Ta2MoC2Si (I4mm); rev-vdW-DF2; density of states N(E) averaged over approximately E_F ± 0.2 eV: 0.485 states/eV per atom
CaRu2As2 (I4/mmm); PBEsol; mean atomic volume: 17.7 A^3/atom
La2PtGa (P4/mmm); r2SCAN; mean Fermi speed: 4.209 10⁵ m/s; isotropically averaged Drude plasma energy: 3.876 eV; unscreened plasma energy in the basal plane: 4.003 eV; intraband plasma energy for polarisation parallel to the c axis: 3.609 eV; ρ × λ (directional average): 17.72 10⁻¹⁶ Ω m²; ab-plane ρ × λ: 17.06 10⁻¹⁶ Ω m²
Ca2FeO3 (Immm); BEEF-vdW (remark: not the ground state; doubtful: the gap is so narrow that the bands may be inverted); directional harmonic mean hole mass ⟨1/m_h*⟩⁻¹: 6.304 mₑ
Ba2Pd3Ga (Pmm2), on the lattice of Ba2Au3Ga; HSE06; calculated bandgap energy: 0.00 eV
LiSrSb (P4/nmm), on the lattice of LiBaSb; r2SCAN; average nearest-neighbor distance: 3.158 Å; mean Sr-site bond distance (CN = 10): 3.584 Å
BaCu3O4 (Cmmm), +4.5% uniaxial strain along [001], other dimensions held; sX-LDA (remark: doubtful); calculated bandgap energy: 2.85 eV
Hf2Nb2CN3 (Pmm2); LAK; calculated bandgap energy: 0.00 eV
Zn2Y2Cu2As3P (Cm), -2% biaxial strain in the (001) plane; r2SCANh+SOC; calculated bandgap energy: 0.27 eV
FrLiMgTeSe (C2221); r2SCAN; conduction-band effective mass: 0.22 mₑ
HfTaW4C4 (P2/m); rVV10; density of states N(E) averaged over approximately E_F ± 0.4 eV: 0.420 states/eV per atom
Cd2SnSe3S (Cm); TASK; directional harmonic mean hole mass ⟨1/m_h*⟩⁻¹: 0.606 mₑ
AgRuAu2 (I-4m2); HSE12s; calculated bandgap energy: 0.00 eV
MnBeZn2O4 (I-42m); CAM-B3LYP (remark: without LO-TO splitting); highest Γ-point phonon frequency: 656 cm^-1
MgBi2S6 (C2/m); PBEsol (remark: doubtful); conduction-band effective mass: 0.33 mₑ
TiRu2AgAl2 (Cmmm); r2SCAN+SOC; density of states N(E) averaged over approximately E_F ± 0.2 eV: 0.522 states/eV per atom
VCo (Pm-3m); MACE-MPA-0 (machine-learned potential) (remark: without LO-TO splitting); highest Γ-point phonon frequency: 173 cm^-1
CuCNS (P6_3mc); WC; calculated bandgap energy: 1.93 eV; vs expt.: band gap 3.6 eV
beta-PdCu; HSE06; density of states N(E) averaged over approximately E_F ± 0.2 eV: 0.207 states/eV per atom; mean Fermi speed: 9.837 10⁵ m/s
LaSbS2F2 (Pmn21); HSE06+D3(BJ) (remark: without LO-TO splitting); highest Γ-point phonon frequency: 390 cm^-1
Ag4OBrI (I4mm), on the lattice of Na4OBrI; TASK; calculated smallest direct gap: 2.275 eV
BaPbSnO4 (Cmcm); HSE06; minimum optical phonon frequency ω_min at the Γ point (imaginary modes negative): -124.1 cm^-1
CuHf2As3 (P-4m2); HSE06 (remark: without LO-TO splitting); highest Γ-point phonon frequency: 224 cm^-1
SnSiS4 (I-4); PBEsol; calculated bandgap energy: 2.13 eV